DFT results

With r2SCAN meta-GGA, we obtain for orthorhombic yttrium trifluoride a band gap energy E$_{g}$ at room temperature (r2SCAN) of 7.11 eV.
Calculations on CdSO4 (space group Cmcm) with r2SCAN meta-GGA yield a band gap energy E$_{g}$ at room temperature (r2SCAN) of 3.06 eV.
Calculations on olivine-type calcium thiosilicate with r2SCAN meta-GGA yield a band gap energy E$_{g}$ at room temperature (r2SCAN) of 3.15 eV.
Calculations on MgZn$_{3}$S$_{4}$ (space group P-43m) with r2SCAN meta-GGA yield a band gap energy E$_{g}$ at room temperature (r2SCAN) of 2.68 eV. When Zn0.75Mg0.25S (alloy, P63mc) is measured, the band gap is 3.95 eV (film, 300 K, optical transmission).
With r2SCAN meta-GGA, we obtain for 2H-carborundum a band gap energy E$_{g}$ at room temperature (r2SCAN) of 2.43 eV. Experiment gives it a band gap of 3.2 eV (2H).
Calculations on rhombohedral aluminium carbide with r2SCAN meta-GGA yield a band gap energy E$_{g}$ at room temperature (r2SCAN) of 1.40 eV. When it is measured, the band gap is 2.0 eV (approximate value).
With r2SCAN meta-GGA, we obtain for Li$_{2}$TaNbO$_{6}$ (space group R3) a band gap energy E$_{g}$ at room temperature (r2SCAN) of 3.21 eV.
Calculations on MgZn$_{2}$N$_{2}$ (space group P-3m1) with r2SCAN meta-GGA yield a band gap energy E$_{g}$ at room temperature (r2SCAN) of 0.41 eV.
With r2SCAN meta-GGA, we obtain for GaAl$_{7}$O$_{12}$ (space group R-3) a band gap energy E$_{g}$ at room temperature (r2SCAN) of 5.43 eV.
With r2SCAN meta-GGA, we obtain for ZnAl2GeN4 (space group I-42m) a band gap energy E$_{g}$ at room temperature (r2SCAN) of 2.97 eV.
Calculations on Zn$_{2}$SeS (space group R3m) with r2SCAN meta-GGA yield a band gap energy E$_{g}$ at room temperature (r2SCAN) of 1.82 eV.